Computed values

At the r2SCAN+rVV10 level, KCd4Ga5S12 in P1 shows a bulk modulus of 39 GPa.

According to r2SCAN meta-GGA, Ti1 Zn1 in Fd-3m, No. 227 has a bulk modulus of 119 GPa.

According to r2SCAN+rVV10, Br6 Ca1 Pb2 in R-3m, No. 166 has a bulk modulus of 16 GPa.

According to r2SCAN+rVV10, Cu3 Li1 Te4 Ti1 in P-43m, No. 215 has a bulk modulus of 44 GPa.

According to r2SCAN meta-GGA, Mo8 O48 Sc15 Zr1 in P1, No. 1 has a bulk modulus of 185 GPa.

Experimentally, Pb2SnO4 (orthorhombic ambient phase, Pbam) has a bulk modulus of 36 GPa (high-pressure powder X-ray diffraction). At the r2SCAN meta-GGA level, lead-tin yellow type I (Pb2SnO4) in P4_2/mbc, No. 135 shows a bulk modulus of 58 GPa.

According to r2SCAN meta-GGA, As4 Ca3 Pd4 in Immm, No. 71 has a bulk modulus of 86 GPa.

At the r2SCAN+rVV10 level, As1 Te2 Tl1 in R3m, No. 160 shows a bulk modulus of 38 GPa.

According to r2SCAN meta-GGA, Ag2 Cd1 S3 Si1 Te1 in Cm, No. 8 has a bulk modulus of 52 GPa.

At the r2SCAN meta-GGA level, Cu2 In1 Sc2 in P4/mbm, No. 127 shows a bulk modulus of 93 GPa.

According to r2SCAN meta-GGA, Cu16ZnFe7Sn8Se32 in I-42m has a bulk modulus of 64 GPa.

According to r2SCAN+rVV10, KAg2Te2 in I4/mmm has a bulk modulus of 29 GPa.

According to r2SCAN meta-GGA, Hf4 Nd1 O14 Sc3 in R-3m, No. 166 has a bulk modulus of 182 GPa.

At the DFT (PBEsol) level, Hg1 Ru1 Ti4 in P4/mmm, No. 123 shows a bulk modulus of 146 GPa.

According to r2SCAN meta-GGA, chalcopyrite MgGeSb2 has a bulk modulus of 45 GPa.

According to r2SCAN+rVV10, Mg(OH)F in Pnma has a bulk modulus of 80 GPa.